Calculated properties

optB88-vdW run on beta-HfB2O5 finished: formation enthalpy = -3.05 eV per atom
r2SCAN+D4 run on wurtzite aluminum nitride (P63mc) finished: static εr = 8.1 [lab value: static permittivity 9.1 (zero frequency)]
RPBE run on AsSeI (P21/c) (remark: it relaxed far from the starting structure) finished: formation enthalpy = -0.16 eV per atom
optB86b-vdW run on PdTe2 (P-3m1) finished: theoretical bandgap energy = 0.00 eV [lab value: band gap 0 eV (C6, a metal, no gap)]
DFT-r2SCAN run on defect chalcopyrite mercury thiogallate finished: formation enthalpy = -0.68 eV per atom
DFT-r2SCAN run on alpha-tin monosulfide finished: longitudinal elastic wave velocity = 3.17 km/s, vT = 1.92 km/s, Debye temperature (ΘD) = 209 K [lab value: longitudinal speed of sound 3.715 km/s (ultrasonic pulse echo), transverse speed of sound 1701 m/s (ultrasonic pulse echo), Debye temperature 198 K (from elastic constants, ultrasonic pulse echo)]
r2SCAN+D3 run on cementite (iron carbide) finished: formation enthalpy = 0.14 eV per atom [lab value: formation enthalpy 5 kcal/mol, or 0.0542 eV/atom (298 K)]
r2SCAN0 run on beta-sodium ferrite finished: formation enthalpy = -2.00 eV per atom [lab value: formation enthalpy -698.3 kJ/mol (orthorhombic, 298 K)]
rev-vdW-DF2 run on A15 Cr3Ga finished: formation enthalpy = -0.04 eV per atom [lab value: formation enthalpy -47.1 kJ/mol (give or take 0.019, by high-temperature direct synthesis calorimetry)]
vdW-DF2 run on Ag3CuS2 (I41/amd) finished: formation enthalpy = -0.14 eV per atom
DFT-r2SCAN run on garnet-type Co3Al2Si3O12 finished: atomization energy per atom = 5.98 eV per atom
optB86b-vdW run on paraelectric cesium dihydrogen phosphate finished: stiffness matrix element C33 = 40.9 GPa, stiffness matrix element C44 = 10.3 GPa, stiffness matrix element C66 = 10.2 GPa